cubic BAs, uniaxial strain ε = +0.8% along [110] by r2SCAN meta-GGA => volume 13.8 Å³/atom; vs measured: unstrained BAs (F-43m): volume 13.63 Å³/atom (diffraction)
C11b AlCr₂, (110)-plane biaxial strain: +1.6% by r2SCAN meta-GGA => volume 12.6 Å³/atom
TiIrAl5 in P4/mmm by OFR2 => volume 16.0 Å³/atom
tetragonal Zn₂HgCdS₄ in I-4 by HSE06 hybrid DFT => volume 22.6 Å³/atom
Ga3Al2P3Sb2 in Imm2, -1% biaxial strain in the (001) plane by r2SCAN+D3(BJ) => volume 22.9 Å³/atom
tetragonal In₂RhIr in P4/mmm by PET-OMAD-S (machine-learned potential) => volume 16.4 Å³/atom
Ga5AlN6 in Cmmm by PET-OMat-S (machine-learned potential) => volume 9.6 Å³/atom
cubic GaCu₂Zr in Fm-3m by r2SCAN+SOC => volume 14.8 Å³/atom
orthorhombic Ta₄Ti₄SiGe₃ in Amm2 by DFT (PBEsol) => volume 16.6 Å³/atom
B2 RuV in Pm-3m by HSE06 hybrid DFT => volume 13.1 Å³/atom; vs measured: volume 13.50 Å³/atom (diffraction)
1T-PtS₂, (10-10)-plane biaxial strain: +3% by rVV10 => volume 20.0 Å³/atom; vs measured: unstrained PtS2 (P-3m1): volume 18.26 Å³/atom (diffraction)
HP3-SiS₂, uniaxial strain ε = +1% along [100] by DFT (PBEsol) => volume 21.8 Å³/atom; vs measured: unstrained SiS2 (I-42d): volume 21.34 Å³/atom (diffraction)
GaSiTe in C2/m by vdW-DF => volume 30.0 Å³/atom
rhombohedral ZnHgCd₂Se₄ in R3m by DFT (PBEsol) => volume 26.8 Å³/atom
tetragonal ZnCuAgGeSe₄ in I-4 by PET-OMat-S (machine-learned potential) => volume 24.1 Å³/atom
hexagonal CaO in P6₃/mmc by M06-SX => volume 16.8 Å³/atom; vs measured: CaO (Fm-3m): volume 13.92 Å³/atom (298 K, diffraction)